Calculated properties

Q: What does DFT-HSE06 give for Ca2Nb2O7 (calcium pyroniobate) in No. 227?
A: The net spin moment is 0.0 Bohr magnetons per atom.

Q: What does DFT-HSE06 give for SrSn3O4 in P-62c?
A: The V/N is 18 Å^3/atom.

Task: estimate the DFT-r2SCAN result for a dilute solid solution of palladium in Zr2TiC3 in No. 164.
Answer: solution energy of Pd relative to its pure element 1.14 eV, E_sol(Pd) at the solubility limit 1.92 eV and V(cell with one Pd solute) − V(pristine cell) 13.8 Å^3

Q: What does HSE06+D3 give for Bi2Se3 (bismuth selenide) in No. 62?
A: The net spin moment is 0.0 Bohr magnetons per atom.

Q: What does DFT-r2SCAN give for the (10-10) surface of Ba5Co5O14 in P-3m1?
A: The non-dissociative H2 adsorption energy with the r2SCAN functional is -0.11 eV.

Q: What does DFT-r2SCAN give for La2CoSb4 in P-4m2?
A: The ΔH_f is -0.9 eV per atom.

Q: What does r2SCAN+rVV10 give for Ag6Cd2Sn in No. 2?
A: The net spin moment is 0.0 Bohr magnetons per atom.

Task: estimate the r2SCAN+rVV10 result for CaMgSi (calcium magnesium silicide) in No. 62.
Answer: ρ 2.26 g/cm^3, energy above the lowest-energy combination of other phases -80 meV per atom and energy of cohesion 3.46 eV per atom

Task: estimate the r2SCAN+rVV10 result for La2(CN2)3 in C2/c.
Answer: shear modulus 35 GPa and elastic modulus (E) 93 GPa

Task: estimate the r2SCAN+rVV10 result for the NaTl3Se4(10-1) surface in No. 13.
Answer: surface energy σ 0.3 J m-2

Task: estimate the r2SCAN+U result for MgCr2O4 in Cmcm.
Answer: bulk modulus B_0 202 GPa
Experiment gives it a bulk modulus of 185.4 GPa (with its pressure derivative fixed at 4, by x-ray diffraction under pressure).

Q: What does r2SCAN+rVV10 give for Zr2Pd in No. 227?
A: The ρ is 7.88 g/cm^3, the energy above the lowest-energy combination of other phases is 80 meV per atom, the energy of cohesion is 5.88 eV per atom and the electronic density of states at the Fermi level N(E_F) is 1.23 per eV per atom.
When Zr2Pd (amorphous) is measured, the density is 7.85 g/cm³ (melt-spun metallic glass, nominal composition).